Calculations on Bi$_2$O$_2$Se (I4/mmm) with DFT-LDA yield a unit-cell parameter a of 3.847 Å, a cell length c of 12.04 Å, a density ρ of 9.857 g cm⁻³, an average nearest-neighbour interatomic distance of 2.487 Å and a minimum nearest-neighbour distance of 2.300 Å. As measured, Bi2O2Se (I4/mmm) has a = 3.88, c = 12.16 Å (tetragonal layered). With GGA-PBEsol, we obtain for Cl substituting for Se (site 3 of 3) in HfSnS2Se2 (Cm) (12.5% Cl) a unit-cell parameter a of 12.94 Å, a lattice constant b of 7.460 Å, a cell length c of 7.307 Å, a ⟨d$_{NN}$⟩ (dopant site, 3-fold coordination) of 2.759 Å and a per-atom volume change ΔV/V$_0$ of 0.991 %. Calculations on 4Hb-TaSe2 (P63/mmc) with r²SCAN+D3(BJ) yield a unit-cell parameter a of 3.469 Å, a cell length c of 25.22 Å, a density ρ of 8.563 g cm⁻³, an average nearest-neighbour interatomic distance of 2.592 Å and a mean interlayer d-spacing of 6.304 Å. Measurements on it find a = 3.46, c = 25.18 Å (4H(b)). Measurements on TaSe2 (2H, P63/mmc) find a density of 8.66 g/cm³. Calculations on ordered WS$_{0.5}$Se$_{1.5}$ (P3m1) with PBE+D3(BJ) yield a unit-cell parameter a of 3.247 Å and a cell length c of 12.62 Å.